| Crystal | Space group | Case | Functional | Remark | Top optical phonon [cm⁻¹] | experimental value |
|---|---|---|---|---|---|---|
| LiMg7 | P-6m2, hexagonal | - | r2SCAN | without LO-TO splitting | 301 | - |
| PtCo3SiS2 | R-3m | - | MACE-MPA-0 (machine-learned potential) | without LO-TO splitting | 337 | - |
| BaAlSn | P-6m2, hexagonal | in the BaAlGe lattice | vdW-DF2 | without LO-TO splitting | 358 | - |
| chalcopyrite MgSiN2 | I-42d | - | LDA | without LO-TO splitting | 881 | MgSiN2 (wurtzite-derived orthorhombic, Pna21): highest zone-centre phonon 1026 cm⁻¹ (powder, Raman) |
| KNbCl6 (potassium hexachloroniobate(V)) | F-43m, cubic | +1.6% (001) biaxial strain | SevenNet-l3i5+D3(BJ) (machine-learned potential) | without LO-TO splitting | 359 | - |
| ZrTa2 | Fd-3m | - | MACE-MPA-0 (machine-learned potential) | without LO-TO splitting | 108 | - |
| wurtzite indium nitride | P63mc, hexagonal | -1% (10-10) biaxial strain | GFN1-xTB (tight binding) | without LO-TO splitting | 437 | InN (F-43m): highest zone-centre phonon 457 cm⁻¹ (film, Raman scattering) |
| MoSSe | P63mc, hexagonal | under uniaxial strain of -0.8% in the [1-100] direction | LDA | without LO-TO splitting | 449 | MoSSe (Janus 2H-type monolayer, P3m1): highest zone-centre phonon 444 cm⁻¹ (monolayer, 10 K, Raman) |
| YAlO3 (yttrium orthoaluminate) | Imma, orthorhombic | - | PBEsol | without LO-TO splitting | 760 | - |
| In2GaAlSb4 | R3m, rhombohedral | - | SevenNet-0+D3(BJ) (machine-learned potential) | without LO-TO splitting | 283 | - |
| CoAl5 | R-3c, rhombohedral | - | LDA | without LO-TO splitting | 424 | - |
| TaGe2 (tantalum digermanide) | I4/mmm, tetragonal | - | PBEsol | doubtful: differences from other cells or methods may come from unequal k-meshes, smearings or other settings; without LO-TO splitting | 227 | - |
| rock-salt tantalum carbide | Fm-3m, cubic | external pressure of 7.5 GPa | PET-OMAD-S (machine-learned potential) | without LO-TO splitting | 588 | - |
| SnSe2 (tin diselenide) | - | ultrathin sheet, in the ZrSe2 lattice | PBEsol | without LO-TO splitting | 267 | - |
| Cu2TeSe | P-6m2, hexagonal | -1% (0001) biaxial strain | MACE-MPA-0 (machine-learned potential) | doubtful: it relaxed to a cell whose proportions differ from the given one's by over 8%; without LO-TO splitting | 138 | - |
| Hg2STe | P3m1, trigonal | - | PET-OMat-S (machine-learned potential) | without LO-TO splitting | 218 | - |